crystal & symmetry & system & functional & remark & atomic volume [Å3/atom] & experiment \\
\hline
MnNiV₂O₇ & C2 & uniaxial strain ε = -4.5% along [001] & PBEsol & not the ground state & 12 & - \\
La₂Pt₄InPb₃ & P4̄m2 & - & MS2 & - & 23 & - \\
Ba₂BiPbS₆ & P4/mmm & - & MACE-MPA-0 (machine-learned potential) & - & 29 & - \\
PdAgZnAl & P4/nmm & - & r2SCAN & - & 15 & - \\
LiMgPtBi & F4̄3m & - & PBEsol & - & 18 & - \\
Al4SiC4 & P63mc & -3% biaxial strain in the (0001) plane & r²SCAN-L & - & 11 & unstrained Al4SiC4 (P63mc): volume 11.20 Å³/atom (298 K, diffraction) \\
ordered SnS₁.₅Te₀.₅ & P3m1 & - & LDA & - & 24 & - \\
CaIrAlO₆ & P3̄1c & - & GAM & - & 12 & - \\